According to hybrid DFT (HSE06), low-cristobalite aluminum phosphate (No. 20) has a high-frequency dielectric constant ε$_{∞}$ of 2.11, an index of refraction of 1.45, a Δn of 0.003, an optical reflectivity at photon energies below E$_{g}$ of 0.034 and an α$_{e}$ of 5.69 Å³ per formula unit. When AlPO4 (P3221) is measured, the electronic permittivity is 2.35 (along c, optical value quoted from Weber's handbook). When AlPO4 (berlinite, hexagonal, P3121) is measured, the refractive index is 1.529 (at 589 nm). At the r2SCAN+rVV10 level, In3AlSb4 (I-42m) (at 300 K) shows a lattice component of thermal conductivity (κ$_{l}$) of 11 W/mK, a k$_{L}$ (no isotope scattering) of 11 W/mK, a κ$_{ph}$ with boundary scattering for 100 nm grains of 3.8 W/mK, a lattice thermal diffusivity α$_{L}$ of 9.4 mm²/s, a ρc_v of 1.19 MJ/(m³ K) and a heat-capacity-weighted anharmonic linewidth-to-frequency ratio in percent of 0.81.